Simulation summary

Task: estimate the r²SCAN0 result for Cs6OSe2 (space group P-3m1).
Answer: calculated band gap 3.7 eV

Q: What does mTASK give for Y2GaAlN4 (space group C2/m, no. 12) (lattice fixed to that of Y2ScAlN4)?
A: The calculated band gap is 2.3 eV.

Q: What does r²SCAN+D4 give for As2SSe2 (space group C2/m, no. 12)?
A: The calculated direct band gap is 0.958 eV.

Task: estimate the r2SCAN meta-GGA result for InS (space group Pnnm) (-3% uniaxial strain along [100]).
Answer: electron effective mass 0.34 m_0
When unstrained InS (orthorhombic, Pnnm) is measured, the electron mass is 0.4 m_e.

Task: estimate the PET-MAD-S 1.6 (machine-learned potential) result for RbBaHgBi (space group F-43m) (remark: without LO-TO splitting).
Answer: highest-frequency Γ mode without LO–TO splitting 88 cm-1

Q: What does r²SCAN+rVV10 give for Co2Ag3Al3 (space group P4/mmm)?
A: The magnetization M is 0.3 μB/atom.

Q: What does PET-OMat-S (machine-learned potential) give for Ta5V4Co (space group P4/mmm)?
A: The ΔE_f is 0.0 eV per atom.

Q: What does SG4 give for NiAs-type IrSn (space group P63/mmc, no. 194) (at a pressure of 12 GPa)?
A: The density of states within about 0.2 eV of the Fermi energy is 0.360 states/eV per atom and the Fermi-surface average of v_F is 8.408 10⁵ m/s.

Q: What does r2SCAN meta-GGA give for Mo3Al4 (space group I4/mmm) (on the lattice of Cr3Al4)?
A: The mean nearest-neighbour distance is 2.581 angstrom and the Mo-site bond distance averaged over the first neighbor shell is 2.609 angstrom.

Q: What does r2SCAN meta-GGA give for Pd4Al3Ga3 (space group P2/c, no. 13) (remark: doubtful)?
A: The density of states within about 0.4 eV of the Fermi energy is 0.248 states/eV per atom.

Task: estimate the r2SCAN meta-GGA result for Cd2LaNi (space group Cmcm, no. 63) (uniaxial strain ε = +0.75% along [010]).
Answer: mean atomic volume 22 Å³/atom

Task: estimate the HSE06 hybrid DFT result for K2PbCl4 (space group C2/m) (on the lattice of Rb2PbCl4).
Answer: calculated band gap 4.2 eV

Task: estimate the rev-vdW-DF2 result for PtS2F2 (space group C2/m, no. 12) (at a pressure of 3 GPa).
Answer: mean atomic volume 17 Å³/atom

Q: What does DFT (PBEsol) give for La2ZrSn2 (space group Immm, no. 71)?
A: The bulk modulus B is 66 GPa.

Q: What does DFT-LDA give for AgGaS2 (space group P3m1, no. 156) (uniaxial strain ε = +1.5% along [11-20]) (remark: doubtful)?
A: The hole effective mass m_h* harmonically averaged over directions is 0.523 m_0.

Task: estimate the DFT (PBEsol) result for LiTiRhSn (space group F-43m, no. 216).
Answer: Poisson's ratio from the Hill-averaged bulk and shear moduli 0.295, longitudinal sound velocity v_l (polycrystalline) 5.473 km/s, transverse elastic wave velocity in the polycrystal 2.950 km/s and Debye temperature from elastic constants 396.9 K

Task: estimate the r2SCAN meta-GGA result for SrNiGe2 (space group Cmcm, no. 63) (biaxial ε_∥ = -1.2%, (010) plane).
Answer: longest Ge bond length in the first coordination shell 2.546 angstrom and strain component in the direction normal to (010) 1.056 %

Task: estimate the HSE06+BSE result for C7H9N (space group C2/c, no. 15) (at a pressure of 6 GPa).
Answer: E_b (lowest direct exciton) 1.843 eV, E_opt (first bright exciton) 2.860 eV and real part of the complex refractive index at 589 nm with excitonic effects 2.014

Task: estimate the r2SCAN meta-GGA result for UPd5Al2 (space group I4/mmm, no. 139).
Answer: magnetization M 0.3 μB/atom

Task: estimate the DFT (PBEsol) result for Au2GaSb2 (space group Cmc21, no. 36).
Answer: Debye temperature from elastic constants 161.5 K

Q: What does DFT (PBEsol) give for La4Cu4O4SSe3 (space group P4mm) (+1.6% uniaxial strain along [110])?
A: The calculated direct band gap is 1.417 eV.

Q: What does HSE06+D3 give for massicot (PbO) (uniaxial strain ε = +1.6% along [001])?
A: The calculated direct band gap is 3.437 eV, the strain energy is 1.168 meV per atom and the σ_uniaxial (tensile > 0) is 1.281 GPa.
In the lab, unstrained PbO (P4/nmm) shows a smallest direct gap of 2.84 eV (300 K, optical absorption).

Task: estimate the CAM-B3LYP result for C16H28CuN2O2 (space group C2/c, no. 15).
Answer: magnetization M 0.0 μB/atom

Q: What does WC give for NbNi2 (space group Fd-3m, no. 227) (ε_biax = +1.6% in the (001) plane, all other strains zero)?
A: The calculated band gap is 0.0 eV.